Simulation summary

- monoclinic Cd2Mg8S8TeSe (Pm): DFT (PBEsol) formation energy -1.15 eV/atom
- hexagonal FeCo5 (P-6m2): DFT (r2SCAN) density of states within about 0.2 eV of the Fermi level 0.820 states/eV per atom, spin polarisation near the Fermi level -69.81 %, largest spin moment on one atom 2.753 μB
- Sb (antimony), slab cut parallel to the (0001) plane, ~7 Å thick, outermost Sb replaced by As: revPBE density of states within about 0.2 eV of the Fermi level 0.152 states/eV per atom
- orthorhombic Ge2Si(100) slab (Imma), hydrogen-terminated film, 4.0 Å thick: DFT (r2SCAN) distance between the film's outermost nuclei other than H 2.020 Å, shortest distance between two atoms other than H 2.336 Å
- C11b tungsten disilicide, neutral H interstitial (H_i), 27-atom supercell at +1% equibiaxial strain parallel to (001), W-rich growth conditions: DFT (PBE) formation energy 1.50 eV
- trigonal ZrTi2N3 (P-3m1), neutral missing N atom (v_N) (next to 3 Ti and 3 Zr), 24-site supercell, all Δμ = 0 relative to the elemental phases: DFT-LDA (remark: doubtful: it includes the strain energy of another functional's geometry) formation energy 3.81 eV
- Cr2VTe4 (C2/m), (001) surface, 18.4 Å film: DFT (PBE) surface energy 0.78 J/m2
- monoclinic ordered Hf0.5Zr0.5O2(100) slab (C2/m), film thickness 17.7 Å: DFT (PBEsol) (remark: doubtful: the cells may differ in a second way, such as a distortion that only some of them made, so their differences needn't come from the stated change) ionization energy 6.79 eV
- TlIn (Imma), (110) surface, 11.3 Å film: DFT (PBE) calculated band gap 0.00 eV; vs experimental value: bulk TlIn (phase not stated): band gap = 0 eV (a metal, no gap)
- hexagonal CsVBr3(11-20) slab (P63/mmc), film thickness 14.9 Å: DFT (PBE) (remark: not the ground state) net magnetic moment 0.60 μB/atom
- monoclinic ordered InTe0.5Se0.5 (Cm), atomically thin sheet, 2 monolayers: HSE06@PBE ionization energy 5.65 eV
- wurtzite gallium arsenide(10-10) slab, film thickness 17.5 Å: SevenNet-0 (machine-learned potential) surface energy 0.48 J/m2; vs experimental value: GaAs (F-43m): surface energy = 0.76 J/m² ((110) face, fracture surface energy)
- orthorhombic La3Sc(100) slab (Imm2), film thickness 3.6 Å: r2SCAN+D3(BJ)-ATM (remark: doubtful: it includes the strain energy of another functional's geometry) surface energy 0.98 J/m2
- monoclinic InCu7O4 (C2/m): HSE06+D3(BJ)-ATM calculated widest gap near the Fermi level 1.315 eV, calculated gap between filled and empty levels 1.315 eV
- vacancy-ordered double perovskite rubidium hexachloropalladate (Fm-3m): DFT-LDA volume 24.1 Å³/atom; vs experimental value: volume = 27.69 Å³/atom (diffraction)
- O'3-NaNiO2 (C2/m), (100) surface, 5.0 Å film: DFT (PBEsol) ionization energy 6.47 eV